When the (110) surface of cubic K2NiF6 (space group #225) (film thickness 11.4 Å) is calculated with PET-OMAD-S (machine-learned potential), the surface energy is 0.2 J/m².
We ran PBEsol on a neutral aluminum-on-iron antisite (Al(Fe)) in tetragonal ordered FeGa0.5Al0.5 (space group #123) (supercell of 32 atoms) and found that its mean outward shift of the defect site's first shell of neighbours is 0.106 Å and its largest shift of a host atom is 0.115 Å.
When the (100) surface of KSnH (space group Ama2) (11.7 Å film) is calculated with HSE06, the distance between the film's outermost nuclei is 9.354 Å and the shortest distance between two atoms is 1.801 Å.
Experiment gives bulk LaVO4 (monoclinic monazite, P21/c) a band gap of 3.5 eV (powder). We ran r2SCAN+rVV10 on the (100) surface of tetragonal LaVO4 (space group #125) (film thickness 11.5 Å) and found that its theoretical band gap is 3.2 eV.
We ran HSE06 on sulfur replacing oxygen (S(O)) in rhombohedral LaAlB2O6 (space group #148) (dopant: S, 16.7%) and found that its lattice constant a is 4.917 Å, its lattice constant c is 16.82 Å, its mean distance from the doped site to its nearest neighbour is 1.831 Å and its change in volume per atom is 12.23 %.
We ran B3PW91 on In5AlP5Sb (space group P3m1) and found that its theoretical widest gap near the Fermi level is 0.347 eV and its theoretical gap between filled and empty levels is 0.347 eV.
When a sheet of SnGeSe2 (space group P21/c) (1 layer) is calculated with LDA, the electron affinity is 3.7 eV.
When zinc replacing magnesium (Zn(Mg)) (13-fold site) in monoclinic Mg4CuIn (space group #15) (sublattice concentration 1/16) is calculated with HSE06, the density of states within about 0.4 eV of the Fermi level is 0.308 states/eV per atom.